KBO2 (R-3c): theory against experiment

Volume. Calculations give 14.17 Å³/atom with r2SCAN, 14.99 Å³/atom with PBE, 14.69 Å³/atom with AM05, 13.12 Å³/atom with LDA, 14.59 Å³/atom with PBE0, 14.13 Å³/atom with PBEsol, 14.94 Å³/atom with B3LYP, 14.45 Å³/atom with HSE06, 15.52 Å³/atom with BLYP, 14.19 Å³/atom with PET-MAD (a learned potential that was trained on r2SCAN), at its own relaxed structure and not DFT's, 14.29 Å³/atom with PBE+D3, 16.35 Å³/atom with RPBE, 14.08 Å³/atom with rVV10 and 13.84 Å³/atom with r2SCAN+D3. In the lab it is 14.37 Å³/atom (diffraction).

Formation energy. Calculations give -2.281 eV/atom with revPBE+D3, -2.297 eV/atom with PBE, -2.436 eV/atom with HSE06+D3, -2.372 eV/atom with HSE06, -2.372 eV/atom with PBE0, -2.267 eV/atom with MACE-MPA-0 (a learned potential that was trained on PBE), at its own relaxed structure and not DFT's, -2.299 eV/atom with PET-OMat (a learned potential that was trained on PBE), at its own relaxed structure and not DFT's, -2.482 eV/atom with r2SCAN+D4, -2.337 eV/atom with PBEsol, -2.438 eV/atom with rVV10, -2.552 eV/atom with LDA, -2.467 eV/atom with r2SCAN, -2.52 eV/atom with RPA, on the r2SCAN structure and -2.499 eV/atom with r2SCAN+rVV10. In the lab it is -994.96 kJ/mol, or -2.578 eV/atom (formation enthalpy, 298 K).

Lattice constant a. Calculations give 12.93 Å with vdW-DF2, 12.7 Å with HSE06+D3, 12.71 Å with PBEsol, 12.52 Å with LDA, 12.91 Å with revPBE+D3, 12.66 Å with HSEsol, 12.74 Å with r2SCAN+D4, 12.76 Å with vdW-DF3-opt2, 12.79 Å with optB88-vdW, 12.77 Å with PBE0, 12.86 Å with PBE, 12.74 Å with MS2, 12.77 Å with HSE06 and 12.76 Å with r2SCAN. Experiment gives 12.79 Å.

Density. Calculations give 2.47 g/cm³ with r2SCAN+rVV10 and 2.4 g/cm³ with r2SCAN. Measurements give 2.3 g/cm³ (298 K).

Lattice constant c. Calculations give 7.108 Å with r2SCAN+D3, 7.523 Å with BEEF-vdW, 7.316 Å with MS2, 7.434 Å with PBE0, 7.537 Å with PBE, 7.936 Å with RPBE, 7.167 Å with SCAN, 6.956 Å with LDA, 7.124 Å with optB86b-vdW, 7.425 Å with HSE06, 7.239 Å with PBE+D3, 7.263 Å with PBEsol, 7.124 Å with optB88-vdW and 7.241 Å with r2SCAN. Experiment gives 7.34 Å (X-ray diffraction), 7.35 Å and 7.33 Å.